DFT results

| formula | space group | system | method | remark | result | experimental value |
|---|---|---|---|---|---|---|
| trigonal W$_3$MoSe$_5$Te$_3$ | #156 | applied [11$\bar{2}$0]–[0001] shear of +4.5% | rev-vdW-DF2 | - | calculated minimum direct band gap 0.636 eV | - |
| cubic Hg$_3$GaN | #221 | - | LDA | - | calculated bandgap 0.0 eV | - |
| trigonal CdMnS$_2$ | #164 | - | PBEsol | not the ground state | net magnetization 1.2 μB/atom | - |
| rhombohedral TiSiC$_2$ | #160 | - | PBEsol | - | compression modulus 189 GPa | - |
| orthorhombic CaCl2 | Pnnm | - | PW91 | - | volume 29 Å^3/atom | volume 28.09 Å³/atom (diffraction) |
| Na2CdSn | P63/mmc | - | PBEsol | - | calculated bandgap 0.0 eV | - |
| TiCrCl$_6$ | - | 2D form | PBE+D2 | - | electron affinity 5.0 eV | - |
| WMo2S4TeSe | - | sheet | MS2 | doubtful | ionization potential (IP) 5.4 eV | - |
| Hf4ZrN5 | R-3m | at 6 GPa | LDA | - | density of electronic states g(E) within roughly 0.2 eV on either side of the Fermi level 0.286 states/eV per atom | - |
| tetragonal Mg$_3$ScAg$_4$ | #123 | P4/mmm-type order, 33% pairs of dissimilar atoms | r2SCAN+rVV10 | - | density of electronic states g(E) within roughly 0.4 eV on either side of the Fermi level 0.399 states/eV per atom | - |
| FePt2Ni | P4/mmm | - | PBE | - | calculated bandgap 0.0 eV | - |
| trigonal Cd$_4$BeZnSe$_2$Te$_4$ | #156 | - | PET-OMAD-S (machine-learned potential) | - | compression modulus 46 GPa | - |
| La2Ag3Cu3Al4 | Amm2 | -0.8% uniaxial strain along [010] | PBE | - | density of electronic states g(E) within roughly 0.4 eV on either side of the Fermi level 0.454 states/eV per atom; strain-induced change in total energy 0.338 meV per atom; σ (uniaxial, tension positive) -0.832 GPa | - |
| Lu2CuS4 | I4/mmm | - | MACE-MPA-0 (machine-learned potential) | without LO-TO splitting | maximum zone-center phonon frequency (no LO-TO splitting) 454 cm-1 | - |
| Hf3InN4 | Pm-3m | - | PBEsol | - | volume 12 Å^3/atom | - |
| cubic Ni$_3$Pt | #225 | - | MACE-MPA-0 (machine-learned potential) | - | ΔE$_f$ 0.0 eV per atom | - |
| monoclinic Cs$_2$N$_2$O$_3$S$_3$ | #6 | - | PBEsol | - | volume 24 Å^3/atom | - |
| tetragonal RuNiAl$_2$ | #123 | under biaxial strain of -3% in the (001) plane, other dimensions fixed | PET-OMat-S (machine-learned potential) | without LO-TO splitting | maximum zone-center phonon frequency (no LO-TO splitting) 395 cm-1 | - |
| tetragonal Hf$_4$ZnSi | #97 | ε = +2% along [110], all other strain components zero | PET-OMAD-S (machine-learned potential) | - | strain-induced change in total energy 4.203 meV per atom; σ (uniaxial, tension positive) 3.566 GPa | - |
| tetragonal KLaNb$_2$O$_6$ | #123 | - | PBEsol | - | density of electronic states g(E) within roughly 0.2 eV on either side of the Fermi level 0.277 states/eV per atom | - |
| GeSi7 | Amm2 | -0.5% biaxial strain in the (100) plane | rSCAN | - | hole conductivity effective mass (directional harmonic mean) 0.209 mₑ | - |
| tetragonal TaVS$_5$ | #107 | - | PET-OMAD-S (machine-learned potential) | - | volume 31 Å^3/atom | - |
| rhombohedral LiTi$_2$Mn$_6$O$_{13}$ | #148 | - | PBE+U | - | net magnetization 1.1 μB/atom | - |
| tetragonal Ca$_3$Cu$_2$O$_4$Cl$_2$ | #139 | ε$_{biax}$ = +0.5% in the (001) plane | PBEsol | doubtful | density of electronic states g(E) within roughly 0.4 eV on either side of the Fermi level 0.152 states/eV per atom | - |